Simulation summary

Cr1 K1 O4 Tl1 (space group Cmcm, no. 63); hybrid DFT (HSE06); computed direct gap E_g^dir 2.85 eV; computed energy gap including spin-orbit interaction 2.78 eV; computed spin-orbit-corrected direct band-gap energy 2.81 eV
Ca2AlTaO6 (space group C2/m); hybrid DFT (HSE06); computed direct gap E_g^dir 5.64 eV; computed energy gap including spin-orbit interaction 5.48 eV; computed spin-orbit-corrected direct band-gap energy 5.61 eV
Tb5O4(SeO3)2Cl3 (space group C2/m); hybrid DFT (HSE06) (remark: 4f levels left out); computed direct gap E_g^dir 5.56 eV
Ce1 Cs2 Li2 S4 (space group C2/m, no. 12); hybrid DFT (HSE06); computed direct gap E_g^dir 2.34 eV; computed energy gap including spin-orbit interaction 1.97 eV; computed spin-orbit-corrected direct band-gap energy 2.20 eV
F9 K1 Mo2 O2 (space group P2/c, no. 13); r2SCAN+rVV10; computed direct gap E_g^dir 4.04 eV
Hf1 O8 P2 Sr1 (space group C2/m, no. 12); hybrid DFT (HSE06); computed direct gap E_g^dir 6.63 eV; computed energy gap including spin-orbit interaction 6.62 eV; computed spin-orbit-corrected direct band-gap energy 6.62 eV
K3O(NO2) (space group I4cm); hybrid DFT (HSE06); computed direct gap E_g^dir 1.39 eV; computed energy gap including spin-orbit interaction 1.31 eV
PrTaO4 (space group P21/c); GW (G0W0 from r2SCAN) (remark: 4f levels left out); computed direct gap E_g^dir 5.72 eV; Z factor at the valence band edge 0.76; Z_CBM 0.81; computed energy gap including spin-orbit interaction 5.55 eV; computed spin-orbit-corrected direct band-gap energy 5.63 eV
C2 Cu1 K1 O6 (space group R-3, no. 148); hybrid DFT (HSE06); computed direct gap E_g^dir 2.10 eV
Br4 Cl2 K2 Re1 (space group C2/m, no. 12); hybrid DFT (HSE06); computed direct gap E_g^dir 2.81 eV
Ac1 Ge1 Rb1 Se4 (space group P2_1/m, no. 11); r2SCAN+rVV10; computed direct gap E_g^dir 2.07 eV; computed energy gap including spin-orbit interaction 1.86 eV
Cl5 Cu1 Mn1 (space group C2/c, no. 15); hybrid DFT (HSE06); computed direct gap E_g^dir 0.99 eV
Bi3Al5O12 (space group Ia-3d); hybrid DFT (HSE06); computed direct gap E_g^dir 4.59 eV; computed energy gap including spin-orbit interaction 3.81 eV; computed spin-orbit-corrected direct band-gap energy 3.98 eV
ZnMoO4 (zinc molybdate) (space group P2_1/c, no. 14); hybrid DFT (HSE06); computed direct gap E_g^dir 4.90 eV; computed energy gap including spin-orbit interaction 4.85 eV [experiment: ZnMoO4 (P2/c): band gap 3.17 eV (powder, diffuse reflectance); ZnMoO4 (wolframite, P2/c): band gap 3.22 eV]
KCdPuCl6 (space group P-31c); hybrid DFT (HSE06); computed direct gap E_g^dir 3.71 eV
Tl2BaThS4 (space group P2/m); hybrid DFT (HSE06); computed direct gap E_g^dir 2.24 eV; computed energy gap including spin-orbit interaction 1.93 eV; computed spin-orbit-corrected direct band-gap energy 2.10 eV
Ba3 Mg1 O9 U2 (space group P-3m1, no. 164); hybrid DFT (HSE06); computed direct gap E_g^dir 3.81 eV
FeV2O5 (space group Cmcm); hybrid DFT (HSE06); computed direct gap E_g^dir 1.56 eV
K2PuSi2O6 (space group R-3m); hybrid DFT (HSE06); computed direct gap E_g^dir 2.77 eV
C9H5ClN2O2 (space group P-1, no. 2); hybrid DFT (HSE06); computed direct gap E_g^dir 3.40 eV; computed energy gap including spin-orbit interaction 3.40 eV
Sr3CaHf4O12 (space group Pm); hybrid DFT (HSE06); computed direct gap E_g^dir 5.91 eV; computed energy gap including spin-orbit interaction 5.81 eV; computed spin-orbit-corrected direct band-gap energy 5.81 eV
B4 F2 Gd4 O11 (space group C2/c, no. 15); hybrid DFT (HSE06); computed direct gap E_g^dir 7.22 eV
Ag2MgSiSe3S (space group Cm); hybrid DFT (HSE06); computed direct gap E_g^dir 1.98 eV; computed energy gap including spin-orbit interaction 1.90 eV
Cr1 Ga1 Se3 (space group Cmc2_1, no. 36); hybrid DFT (HSE06); computed direct gap E_g^dir 1.79 eV
Ba2 N2 Te1 (space group C2/m, no. 12); hybrid DFT (HSE06); computed direct gap E_g^dir 1.48 eV; computed energy gap including spin-orbit interaction 1.25 eV
Ca2RhTaO6 (space group P21/c); hybrid DFT (HSE06); computed direct gap E_g^dir 2.98 eV; computed energy gap including spin-orbit interaction 2.93 eV; computed spin-orbit-corrected direct band-gap energy 2.98 eV
K3 O6 Os1 Sr2 (space group C2/m, no. 12); hybrid DFT (HSE06); computed direct gap E_g^dir 2.97 eV
Cr2 Cs3 H9 (space group P6_3/mmc, no. 194); hybrid DFT (HSE06); computed direct gap E_g^dir 4.77 eV
bixbyite indium oxide; hybrid DFT (HSE06); computed direct gap E_g^dir 2.60 eV; computed energy gap including spin-orbit interaction 2.59 eV [experiment: band gap 2.8 eV (cubic), band gap 2.9 eV (bixbyite, direct)]
F6 Pd1 Rb2 Zn1 (space group Fm-3m, no. 225); hybrid DFT (HSE06); computed direct gap E_g^dir 3.48 eV
Cl6 Pu1 (space group R-3, no. 148); hybrid DFT (HSE06); computed direct gap E_g^dir 1.74 eV
K3NdTb2S6 (space group C2/m); hybrid DFT (HSE06) (remark: 4f levels left out); computed direct gap E_g^dir 3.54 eV